Calculated properties

- AlTa2N3 (P63/mmc): DFT (r2SCAN) volume per atom 9.9 Å^3/atom
- Ag2ZrTeO6 (R-3): DFT (r2SCAN) volume per atom 12.3 Å^3/atom
- LaOs2Ge7 (Cmmm): DFT (r2SCAN) volume per atom 20.2 Å^3/atom
- chalcopyrite CuGaTe2: DFT (r2SCAN) volume per atom 27.3 Å^3/atom
- MgCdAs4 (F222): hybrid DFT (HSE06) volume per atom 24.7 Å^3/atom
- KHgF3 (R3c): optB86b-vdW volume per atom 17.6 Å^3/atom [experiment: KHgF3 (Cmmm): volume 17.15 Å³/atom (diffraction)]
- Cs3Ta(O2)4 (I-42m): r2SCAN+rVV10 volume per atom 18.4 Å^3/atom
- HfAuGa (P-6m2): DFT (r2SCAN) volume per atom 18.1 Å^3/atom
- SrLu2S4 (Pnma): DFT (r2SCAN) volume per atom 23.4 Å^3/atom
- Y2H2Se (P-3m1): DFT (r2SCAN) volume per atom 16.6 Å^3/atom
- BiTe2Se (Cmcm): r2SCAN+rVV10 volume per atom 29.1 Å^3/atom
- SeO2 (P212121): DFT (r2SCAN) volume per atom 15.4 Å^3/atom [experiment: SeO2 (P42/mbc): volume 14.58 Å³/atom (139 K, diffraction)]
- LiCaCuSi2 (I-4m2): DFT (r2SCAN) volume per atom 17.0 Å^3/atom
- Cs2ZrI6 (P-3m1): r2SCAN+rVV10 volume per atom 43.0 Å^3/atom
- CaGa2Al (I41/amd): r2SCAN+rVV10 volume per atom 20.4 Å^3/atom
- BeS2 (I-42d): DFT (r2SCAN) volume per atom 17.2 Å^3/atom
- ZnInAlS4 (I-4): r2SCAN+rVV10 volume per atom 22.3 Å^3/atom
- K2Cd(TeO3)2 (R-3m): r2SCANh volume per atom 17.8 Å^3/atom
- BaCa2Au4 (Immm): DFT (PBE) volume per atom 27.3 Å^3/atom
- Ba2LuSbO6 (Fm-3m): DFT (r2SCAN) volume per atom 14.6 Å^3/atom
- Cs3Na2SnAs3 (P-62m): r2SCAN+rVV10 volume per atom 36.6 Å^3/atom
- K2NaInF6 (Fm-3m): r2SCAN+rVV10 volume per atom 15.3 Å^3/atom
- Ti4PdSb (I422): DFT (r2SCAN) volume per atom 18.1 Å^3/atom
- HfTaN2 (P63/mmc): DFT (r2SCAN) volume per atom 11.1 Å^3/atom